First-principles data

Formula	Space group	Case	Method	Remark	Result	measured
KBaP	F-43m	-1.2% biaxial strain in the (110) plane	AK13	doubtful	reciprocal of the direction-averaged inverse hole effective mass 1.873 m₀	-
BiNbO6Sn2	R3, rhombohedral	+4.5% [11-20] uniaxial strain, lateral dimensions fixed	r2SCAN+rVV10	-	reciprocal of the direction-averaged inverse hole effective mass 0.658 m₀; ΔE vs. the undeformed cell 14.69 meV atom⁻¹; applied uniaxial stress (σ > 0 for tension) 6.162 GPa	-
CsLaS2	R-3m, rhombohedral	biaxially strained by -0.8% in the (11-20) plane	PBEsol	doubtful	reciprocal of the direction-averaged inverse hole effective mass 0.888 m₀	-
C4H5N3O2	P1, triclinic	external pressure of 6 GPa	EV93	-	reciprocal of the direction-averaged inverse hole effective mass 1.571 m₀	-
GePdS4	P2/m, monoclinic	-	MS1	doubtful	reciprocal of the direction-averaged inverse hole effective mass 1.056 m₀	-
Cu2CdSiTe4	Ama2	+2.25% shear strain between [100] and [010]	PBEsol+D3(BJ)	-	reciprocal of the direction-averaged inverse hole effective mass 0.161 m₀	-
CS2	Cmce, orthorhombic	external pressure of 2 GPa	rev-vdW-DF2	doubtful	reciprocal of the direction-averaged inverse hole effective mass 0.769 m₀	-
alpha-PbO2-type O2Sn	-	biaxially strained by -3% in the (100) plane	r2SCAN	-	reciprocal of the direction-averaged inverse hole effective mass 1.484 m₀; median photon energy of the optical transitions 9.973 eV; ΔE vs. the undeformed cell 17.66 meV atom⁻¹; average in-plane stress (σxx + σyy)/2 (tensile > 0) -7.777 GPa	-
As3BrCl14	I4/m, tetragonal	-	r2SCAN+rVV10	doubtful	reciprocal of the direction-averaged inverse hole effective mass 7.502 m₀	-
wurtzite InP	P63mc	-	r2SCAN	-	reciprocal of the direction-averaged inverse hole effective mass 0.208 m₀	InP (P63mc): hole mass = 0.25 m_e (nanostructure, in the basal plane, magneto-photoluminescence up to 29 T)
Sr2Sc2O5	P4/mmm	-	v2-sregTM	doubtful	reciprocal of the direction-averaged inverse hole effective mass 1.181 m₀	-
O2Si	P6222, hexagonal	+1.6% [0001] uniaxial strain, lateral dimensions fixed	optB88-vdW	doubtful	reciprocal of the direction-averaged inverse hole effective mass 2.524 m₀	-
Ag4Ga4S6SeTe	P1, triclinic	-	r2SCAN	-	reciprocal of the direction-averaged inverse hole effective mass 0.435 m₀	-
S	C2/c	-	r2SCAN+D3(BJ)	-	reciprocal of the direction-averaged inverse hole effective mass 1.875 m₀	-
InB3N4	Amm2	+0.75% biaxial strain in the (010) plane	TPSS	-	reciprocal of the direction-averaged inverse hole effective mass 0.458 m₀; ΔE vs. the undeformed cell 1.527 meV atom⁻¹; average in-plane stress (σxx + σyy)/2 (tensile > 0) 3.560 GPa	-
MgCdZn4Se6	P3m1	-2.25% uniaxial strain along [1-100], other dimensions held	PBEsol	-	reciprocal of the direction-averaged inverse hole effective mass 0.355 m₀; ΔE vs. the undeformed cell 3.931 meV atom⁻¹; applied uniaxial stress (σ > 0 for tension) -2.183 GPa	-
In2Al5P5As2	R3m	-	PBEsol	-	reciprocal of the direction-averaged inverse hole effective mass 0.318 m₀	-
C14H12N2O4	P-1, triclinic	biaxially strained by -0.8% in the (001) plane	HSE06+D3	doubtful	reciprocal of the direction-averaged inverse hole effective mass 4.798 m₀	-
Ba2O7P2	C2/m, monoclinic	-	PBEsol	-	reciprocal of the direction-averaged inverse hole effective mass 2.761 m₀; median photon energy of the optical transitions 11.38 eV	-
C8H6Se2	P21/c, monoclinic	-	TASK	doubtful	reciprocal of the direction-averaged inverse hole effective mass 3.415 m₀	-
Br6Cs2GaNa	Fm-3m, cubic	-	PBEsol	doubtful	reciprocal of the direction-averaged inverse hole effective mass 1.164 m₀	-
Ca2O8SeW	P2/c, monoclinic	+0.75% uniaxial strain parallel to [100]	PBEsol	-	reciprocal of the direction-averaged inverse hole effective mass 2.259 m₀; ΔE vs. the undeformed cell 0.132 meV atom⁻¹; applied uniaxial stress (σ > 0 for tension) 0.612 GPa	-
C16H22Br6F2P2Sn	P-1, triclinic	-	optB86b-vdW	doubtful	reciprocal of the direction-averaged inverse hole effective mass 2.338 m₀	-
MoO6Pb3	C2/m, monoclinic	-	WC	-	reciprocal of the direction-averaged inverse hole effective mass 0.595 m₀	-
AlLaO5Si	C2/c, monoclinic	-	LAK	doubtful	reciprocal of the direction-averaged inverse hole effective mass 3.306 m₀	-
FeHf2PtSb2	I-42d, tetragonal	biaxially strained by -1.2% in the (001) plane	PBEsol	-	reciprocal of the direction-averaged inverse hole effective mass 1.224 m₀; ΔE vs. the undeformed cell 5.081 meV atom⁻¹; average in-plane stress (σxx + σyy)/2 (tensile > 0) -3.527 GPa	-
NbO4Tl3	I-42m, tetragonal	-	r2SCAN	-	reciprocal of the direction-averaged inverse hole effective mass 0.941 m₀	-
AsF5Fr2O	I4mm, tetragonal	-2.4% uniaxial strain parallel to [110]	MVS	doubtful	reciprocal of the direction-averaged inverse hole effective mass 3.279 m₀	-
Li2NaRh3S6	R-3, rhombohedral	-0.8% uniaxial strain parallel to [0001]	r2SCAN	-	reciprocal of the direction-averaged inverse hole effective mass 1.317 m₀; ΔE vs. the undeformed cell 0.268 meV atom⁻¹; applied uniaxial stress (σ > 0 for tension) -0.651 GPa	-
O3PbPt	Cmcm, orthorhombic	-	r2SCAN	-	reciprocal of the direction-averaged inverse hole effective mass 0.865 m₀	-
B2S2O9	C2	at 6 GPa	PBEsol+D3(BJ)	-	reciprocal of the direction-averaged inverse hole effective mass 2.267 m₀	-
C4H10	P21/c	at 3 GPa	rVV10	doubtful	reciprocal of the direction-averaged inverse hole effective mass 1.858 m₀	-